Simulation summary

Compound & Symmetry & Functional & Formation energy per atom [eV per atom] & observed \\
\hline
M-LiTa3O8 & - & r²SCAN & -3.0 & - \\
CsPaO3 & Pm-3m, #221 & r²SCAN & -3.3 & - \\
spinel CdIn2O4 & Fd-3m & r²SCAN & -1.7 & - \\
LaThN2 & Pmmn, #59 & r²SCAN & -1.7 & - \\
NaGaIBr & Cmcm & r²SCAN+rVV10 & -1.0 & - \\
Mg2PoTe & P3m1, #156 & r²SCAN & -0.9 & - \\
TbTh2Al6 & P6/mmm, #191 & r²SCAN & -0.5 & - \\
BaSnI4 & C2/m & HSE06+D3 & -1.2 & - \\
B19 MoIr & Pmma, #51 & r²SCAN & -0.3 & - \\
Ni2Ga & C2/m, #12 & r²SCAN & -0.3 & - \\
NaBi2Te4 & R-3m, #166 & r²SCAN & -0.4 & - \\
CsCl-type MgRh & - & r²SCAN & -0.5 & - \\
MgPt6Cd & Fm-3m & GGA-PBE & -0.4 & - \\
rhombohedral SbI3 & - & r²SCAN+D4 & -0.4 & formation enthalpy = -100.4 kJ/mol (298 K) \\
PbMg2SnO6 & R-3, #148 & r²SCAN+rVV10 & -2.1 & - \\
BiCdO2Br & I4mm, #107 & HSE06+D3 & -1.1 & - \\